Calculated properties

- InVO4 in Cmcm, +1.5% biaxial strain in the (100) plane: r2SCAN V/N 14 Å^3/atom [experiment: unstrained InVO4 (Cmcm): volume 13.53 Å³/atom (diffraction)]
- AlB3N3P in R3m: AM05 V/N 8 Å^3/atom
- CsRbLa2O4 in P-6m2, hexagonal, under biaxial strain of -1.5% in the (0001) plane: r2SCAN V/N 20 Å^3/atom
- ScCoIr2B2 in Cccm, orthorhombic, under biaxial strain of -1% in the (010) plane: HSE03 V/N 12 Å^3/atom
- CaAl2As2 in R-3m, rhombohedral: r2SCAN V/N 23 Å^3/atom
- Sr2LuPO6 in Fm-3m, started as Fm-3m: vdW-DF-cx V/N 12 Å^3/atom
- ScHf4Ti in Amm2, orthorhombic, under biaxial strain of +2.4% in the (100) plane: PET-OMat-S (machine-learned potential) V/N 23 Å^3/atom
- Ca2SiSe4 in Ama2, orthorhombic: LDA V/N 24 Å^3/atom